Cs2PaF7 (C2/c): calculated and measured properties

Volume
- calculated, HSE06: 19.04 Å³/atom
- calculated, r2SCAN: 18.45 Å³/atom
- calculated, PET-MAD-S 1.6 (machine-learned potential): 18.58 Å³/atom
- calculated, PBEsol: 18.17 Å³/atom
- measured: 18.07 Å³/atom (100 K, diffraction)